DFT results

r²SCAN+D3(BJ)-ATM gives trigonal Ga3InTeSeS2 (P3m1) (remark: doubtful: the cell and its end members may not have kept one structure) a ΔE_mix vs. P3m1 In4TeSeS2 and P3m1 Ga4TeSeS2 of 3.830 meV atom⁻¹. GGA-PBE predicts that tetragonal GaAlP2 (gallium aluminum phosphide) (P-4m2) has an atomic volume of 21 A^3/atom. HSE06@PBE gives orthorhombic Ag2GeS3 (Cmc2_1) a calculated minimum direct band gap of 1.526 eV. Experimentally, it has a smallest direct gap of 2.13 eV (powder, UV-vis diffuse reflectance). PET-OMat-S+D3(BJ) (machine-learned potential) predicts that the neutral In self-interstitial (In(i)) in trigonal In5GaP6 (indium gallium phosphide) (P3m1) (36-atom host supercell, chemical potentials taken from the elemental phases) has a ΔEf of 2.2 eV. optB88-vdW gives Zr-site vanadium in cubic perovskite barium zirconate (1 in every 8 substituted) a cell spin magnetic moment of 1 μB and a largest atomic spin magnetic moment of 0.879 μB. PET-OMAD-S (machine-learned potential) gives B4Sb3As (P-43m) a Voigt–Reuss–Hill shear modulus of 74.49 GPa, a VRH-averaged elastic modulus E of 181.2 GPa, a ΔE_mix vs. F-43m BSb and F-43m BAs of 36.34 meV atom⁻¹, a Poisson's ratio from the Hill-averaged bulk and shear moduli of 0.216, an empirical-model Hv of 11.25 GPa and a polycrystalline longitudinal sound velocity of 5.851 km s⁻¹. GGA-PBEsol predicts that the (110) face of Pt2Mo-type Ni2Mo (t_film = 10.5 Å) has a nearest-neighbor distance averaged over all atoms of 2.512 Å, a separation of the film's two opposite outermost atomic planes of 8.319 Å and a minimum interatomic distance of 2.506 Å. PET-OMat-S (machine-learned potential) predicts that a neutral vacant Ni site (Va(Ni)) (site 2 of 4) in orthorhombic Ni4GeSi (Pmn2_1) (24-atom host supercell, chemical potentials taken from the elemental phases) has a ΔEf of 1.0 eV.